Benchmark for NiBiSe (P213)

Lattice constant a: calculated: DFT (PBEsol) 6.15 Å; DFT (r2SCAN) 6.219 Å | lab: 6.214 Å